First-principles data

- PtS2 in P-3m1, trigonal, +3% [1-100] uniaxial strain: optB88-vdW theoretical lowest direct bandgap 0.650 eV
- SbSI in P21/m, monoclinic, -1% [100] uniaxial strain: TPSS theoretical lowest direct bandgap 1.577 eV; vs measured: unstrained SbSI (phase not stated): smallest direct gap 2.03 eV (thermoabsorption)
- LaHfNO2 in Pmma, at 3 GPa: PBE0@PBE theoretical lowest direct bandgap 3.195 eV; vs measured: LaHfNO2 (Pnma) at ambient pressure: band gap 3.35 eV
- TiCaO3 in R3m, rhombohedral: hybrid DFT (HSE06) theoretical lowest direct bandgap 4.582 eV; vs measured: TiCaO3 (orthorhombic perovskite, Pnma): smallest direct gap 3.5 eV (Gamma-Gamma, approximate)
- Zn2Ge2AsP3 in C2, at 6 GPa: HSE06@PBE theoretical lowest direct bandgap 1.835 eV
- MgNaKF4 in I4mm, tetragonal: GW (G0W0 from PBE) theoretical lowest direct bandgap 10.33 eV
- B6N5P in R32, rhombohedral: rSCAN theoretical lowest direct bandgap 2.285 eV
- HfCdNSb in P3m1, trigonal: WC (remark: doubtful: the gap is so narrow that the bands may be crossed or inverted) theoretical lowest direct bandgap 0.486 eV
- HgZn5Se6 in Pm: HSE06@PBE theoretical lowest direct bandgap 1.600 eV
- ZnCd7S8 in P3m1, trigonal, ε_biax = +1.6% in the (11-20) plane, all other strains zero: HSE06@PBE theoretical lowest direct bandgap 2.048 eV
- BiSc2LaO6 in R32, rhombohedral: DFT (PBE) theoretical lowest direct bandgap 1.891 eV
- CdHgSe2 in R3m: DFT (r2SCAN) (remark: doubtful: the gap is so narrow that the bands may be crossed or inverted) theoretical lowest direct bandgap 0.035 eV
- AlGa2InP4 in Pm, monoclinic: HSE06@PBE theoretical lowest direct bandgap 1.856 eV
- Ba2ZrSnO6 in Fm-3m, on the lattice of Ba2TiSnO6: r²SCAN0 theoretical lowest direct bandgap 7.665 eV; vs measured: unstrained BaZr0.5Sn0.5O3 (alloy, Pm-3m): band gap 4.2 eV (UV-vis diffuse reflectance at room temperature)
- GaIn3O6 in R3, rhombohedral: HSE06@PBE theoretical lowest direct bandgap 2.981 eV
- SnSi3O8 in C2/m, monoclinic, (010) plane strained biaxially by -1%: HSE06@PBE theoretical lowest direct bandgap 5.489 eV